DFT results

PBEsol gives As$_{2}$Ga$_{5}$P$_{3}$ (space group R3m) (under uniaxial strain of -1% in the [0001] direction) a computed band-gap energy of 0.98 eV. Experimentally, unstrained GaAs0.4P0.6 (alloy, F-43m) has a band gap of 2.1 eV (300 K).
GW (G0W0@LDA) gives zinc-blende cadmium(II) telluride (space group F$\bar{4}$3m) a computed band-gap energy of 1.18 eV. In experiments on it, the band gap is 1.5 eV (zinc blende).
r2SCAN predicts that 4H-carborundum (under uniaxial strain of +1% in the [0001] direction) has a computed band-gap energy of 2.54 eV. When unstrained SiC (4H, P63mc) is measured, the band gap is 3.23 eV (indirect).
LAK predicts that SSeZn$_{2}$ (space group P$\bar{4}$m2) (+2% biaxial strain parallel to (001)) has a computed band-gap energy of 2.35 eV.
HSE06@PBE predicts that cassiterite (tin(IV) oxide) (under uniaxial strain of +1.5% in the [001] direction) has a computed band-gap energy of 2.23 eV. In the lab, unstrained SnO2 (rutile, P42/mnm) shows a band gap of 3.5 eV.
PBEsol gives Hf$_{5}$N$_{6}$Zr (space group P2/m) (under uniaxial strain of -1% in the [010] direction) a computed band-gap energy of 0.00 eV.
rev-vdW-DF2 predicts that TaNb3P4 (space group C2) has a computed band-gap energy of 0.00 eV.
HSE06@PBE predicts that corundum-type diindium trioxide (space group R$\bar{3}$c) has a computed band-gap energy of 2.44 eV. Measurements on it find a band gap of 3.0 eV (corundum type, approximate).
PBE gives MgCd2ZnTe4 (space group Cm) a computed band-gap energy of 1.00 eV.
vdW-DF2 predicts that antimonic oxide (space group P2$_{1}$/c) (at p = 2.5 GPa) has a computed band-gap energy of 0.46 eV. Experimentally, Sb2O5 (phase not stated) has a band gap of 3.0 eV (anodic passive film on the metal).
rev-vdW-DF2 predicts that 1T-hafnium(IV) selenide (space group P$\bar{3}$m1) (+1.5% biaxial strain parallel to (0001)) has a computed band-gap energy of 0.54 eV. In experiments on unstrained HfSe2 (CdI2 type, P-3m1), the band gap is 1.13 eV (indirect, optical absorption).
LDA predicts that Ag$_{2}$AuSn (space group P3m1) (+0.5% biaxial strain parallel to (0001)) has a computed band-gap energy of 0.00 eV.
HSE06 gives a sheet of TiVTe4 a computed band-gap energy of 0.00 eV.
PBEsol predicts that Ga3SbS4 (space group I4/mmm) has a computed band-gap energy of 0.00 eV.
PBE gives Au2CuClBr2 (space group P3m1) (on the lattice of Ag2CuClBr2) a computed band-gap energy of 0.00 eV.
PBEsol gives Ga2PAs (space group P3m1) a computed band-gap energy of 0.64 eV. When Ga2PAs (alloy, F-43m) is measured, the band gap is 2.0 eV (300 K).